Calculated properties

Q: What does GGA-PBEsol give for tetragonal Rh-Pt compound Rh2Pt (I4/mmm)?
A: The volume is 14.0 Å³ per atom.

Task: estimate the r2SCAN+D3(BJ) result for monoclinic palladium cobalt tantalum selenide PdCo2Ta4Se12 (C2/m).
Answer: volume 21.2 Å³ per atom

Task: estimate the GGA-PBEsol result for tetragonal nickel germanide NiGe4 (P4/nbm).
Answer: volume 16.4 Å³ per atom

Q: What does GGA-PBEsol give for FeCo2Ge (Fm-3m)?
A: The volume is 11.2 Å³ per atom.

Task: estimate the GGA-PBEsol result for hexagonal Ag-In compound Ag3In (P63/mmc).
Answer: volume 17.7 Å³ per atom
Experimentally, Ag3In (Pm-3m) has a volume of 17.79 Å³/atom (diffraction).

Task: estimate the r²SCAN result for anti-K2NiF4-type Sr4Sb2O.
Answer: volume 30.8 Å³ per atom

Task: estimate the PET-OMat-S (machine-learned potential) result for cubic calcium zinc silicide Ca2ZnSi (Fm-3m).
Answer: volume 23.9 Å³ per atom

Task: estimate the LDA result for cubic beryllium zinc telluride BeZn3Te4 (P-43m).
Answer: volume 25.3 Å³ per atom

Task: estimate the MEAM (force field) result for rhombohedral V-Co compound V5Co8 (R-3m).
Answer: volume 11.8 Å³ per atom

Task: estimate the BEEF-vdW result for rhombohedral Zr-Ta-Fe compound Zr2Ta3Fe (R-3m).
Answer: volume 18.8 Å³ per atom

Q: What does HSE give for orthorhombic barium palladium telluride BaPdTe (Fdd2)?
A: The volume is 29.4 Å³ per atom.

Task: estimate the r²SCAN result for orthorhombic Ta-W-Al compound TaWAl6 (Cmmm).
Answer: volume 15.2 Å³ per atom